DFT results

LaCoN3 [P2_1/c] | r²SCAN | shear modulus of elasticity 23 GPa | modulus of elasticity 62 GPa
Cu2BeGeTe4 [I-4], temperature: 300, mass of: Cu, mass: 200.0 | Boltzmann equation in r²SCAN+rVV10, with Cu's mass set to 200 | wave-like tunneling fraction of the lattice thermal conductivity at 300 K from the Boltzmann transport equation in r2SCAN with the mass of one element altered 0.86 % | four-phonon scattering fraction for heat-carrying modes at 300 K from the Boltzmann transport equation with r2SCAN and an altered atomic mass for one element 10.1 % | phonon mean free path at 50% cumulative lattice thermal conductivity at 300 K (BTE, r2SCAN, one element's mass changed) 352.6 nm | r2SCAN phonon thermal conductivity in the a direction at 300 K from Boltzmann transport theory with one element's mass artificially altered 5.08 W m-1 K-1 | κ_l,b (300 K, BTE, r2SCAN, mass substitution on one element) 5.08 W m-1 K-1 | lattice thermal conductivity along the c axis at 300 K (BTE, r2SCAN, one element's mass modified) 4.99 W m-1 K-1
Mg3IrO6 [R-3] | r²SCAN | enthalpy of formation -2.07 eV/atom
Sr2Au3As [Imm2], (121) surface | r²SCAN | surface energy per unit area 0.65 J m-2
ScSbS3 [Pnma], temperature: 900, bands: hse06, carriers: holes, doping: 19 | strained cells' stresses (r²SCAN+rVV10) | AMSET input longitudinal modulus 71 GPa
BaW2O4(PO4)2 [P21/c] | r²SCAN | lattice contribution to the thermal conductivity along a at 300 K (Boltzmann transport, r2SCAN functional) 4.38 W m-1 K-1 | b-axis lattice thermal conductivity at 300 K from the Boltzmann transport equation with r2SCAN 2.09 W m-1 K-1 | lattice contribution to the c-axis thermal conductivity at 300 K from Boltzmann transport theory at the r2SCAN level 2.31 W m-1 K-1 | phonon mean free path at 50% cumulative lattice thermal conductivity at 300 K (BTE, r2SCAN) 19.4 nm | r2SCAN-BTE orientationally averaged lattice thermal conductivity at 300 K in the isotopically pure limit 2.91 W m-1 K-1 | four-phonon contribution to the total scattering rate of heat-carrying phonons at 300 K (BTE, r2SCAN) 10.8 %
TiFe14Si [Cmmm] | r²SCAN | net magnetic moment μ 2.12 μ_B/atom
MgAl2Se2S2 [R-3m] | HSE | calculated energy gap 3.29 eV
NaO3 [Imm2] | r²SCAN | largest d_33 over all crystal orientations 20.5 pC/N | maximum longitudinal piezoelectric stress coefficient 0.45 C/m2 | largest thin-film transverse piezoelectric coefficient e31,f 0.50 C/m2 | d_h 4.2 pC/N | minimum principal piezoelectric strain coefficient for a field along the polar axis -12.47 pC/N | maximum shear-mode piezoelectric charge coefficient 30.4 pC/N
Ba5Ga2Bi [I4/mcm] | r²SCAN | crystal density 5.17 g/cc | formation energy with respect to competing phases -6 meV per atom | cohesive energy (E_coh) 2.91 eV/atom | electronic DOS g(E_F) 0.45 per eV per atom
Sr3Hg2 [P4/mbm] | GGA-PBEsol | shear modulus of elasticity 10 GPa | modulus of elasticity 28 GPa
BaCr2(P2O7)2 [P-1] | Boltzmann equation in r²SCAN+U | wave-like tunneling fraction of the lattice thermal conductivity at 600 K from the Boltzmann transport equation with r2SCAN+U 18.96 % | mean phonon Γ/ω at 600 K (r2SCAN+U BTE) 2.50 %
Ni3InGe2 [P6/mmm], (0001) surface, treated as non-magnetic | r²SCAN | electron work function 4.82 eV
Sc2S [P4/nmm], (001) surface | r²SCAN | electron work function 3.57 eV
YIr2B2C [I4/mmm], (110) surface | r²SCAN | surface energy per unit area 1.88 J m-2
W3Si4 [I4/mmm] | GGA-PBEsol | ρ_el-ph (T = 300 K, lowest-resistivity direction) 16.56 micro-ohm cm | resistivity anisotropy ρ_max/ρ_min 1.17 | resistivity due to phonon scattering at 77 K, calculated with Ziman's formula 2.06 micro-ohm cm | temperature coefficient of resistivity (TCR) due to electron-phonon scattering at 300 K 0.397 % per K | electron mean free time in the Drude model at 300 K 34.9 fs | PBEsol plasma energy 2.76 eV
Rb2PdF6 [Fm-3m] | r²SCAN | shear modulus of elasticity 10 GPa | modulus of elasticity 25 GPa
zircon-type hafnium silicate | r²SCAN (remark: without LO-TO splitting) | highest phonon wavenumber at q = 0 (without LO–TO splitting) 1028 cm^-1 [measured: highest zone-centre phonon 1018 cm⁻¹ (Raman spectroscopy)]
Cu2GaBS4 [I-42m], temperature: 300 | r²SCAN | highest principal lattice thermal conductivity (LTC) at 300 K from an r2SCAN phonon BTE calculation 9.03 W m-1 K-1 | r2SCAN-BTE orientationally averaged lattice thermal conductivity at 300 K in the isotopically pure limit 8.38 W m-1 K-1 | four-phonon contribution to the total scattering rate of heat-carrying phonons at 300 K (BTE, r2SCAN) 10.7 % | phonon mean free path at 50% cumulative lattice thermal conductivity at 300 K (BTE, r2SCAN) 111.5 nm | lattice contribution to the thermal conductivity along a at 300 K (Boltzmann transport, r2SCAN functional) 9.03 W m-1 K-1 | b-axis lattice thermal conductivity at 300 K from the Boltzmann transport equation with r2SCAN 9.03 W m-1 K-1
Mg5CdS6 [C2/m] | Boltzmann equation in r²SCAN | κ_L,max/κ_L,min at 300 K (r2SCAN, BTE) 1.15 | lattice contribution to the thermal conductivity along the least conducting axis at 300 K, calculated by solving the BTE with the r²SCAN functional 4.17 W m-1 K-1 | mean ratio of phonon line width to phonon frequency at 300 K (DFT-BTE, r2SCAN) 2.39 % | lattice thermal conductivity (κ_xx + κ_yy + κ_zz)/3 at 300 K in r2SCAN 4.43 W m-1 K-1
AgCdGaTe3 [Cc] | r²SCAN+rVV10 | crystal density 5.89 g/cc | formation energy with respect to competing phases 15 meV per atom | cohesive energy (E_coh) 2.86 eV/atom
Sr4Nb5O15 [C2/m] | r²SCAN, intrinsic part, bands filled at 300 K | r2SCAN spin Hall conductivity with spin polarization parallel to the spin current 35 ħ/e S/cm | intrinsic spin Hall conductivity calculated with r²SCAN -57 ħ/e S/cm
α-cobalt(II) iodide [P-3m1], gap: G0W0, wavelength: 365, period: 100, width: 30, height: 150 | Meep, on r²SCAN+rVV10 with the gap of VASP's G0W0@r²SCAN | extinction ratio of the wire-grid polariser at a wavelength of 365 nm 6.9 dB | wire-grid transmission for the passed polarisation at 365 nm 84 %
CuSbS3 [Cc] | HSE | calculated smallest direct gap 0.80 eV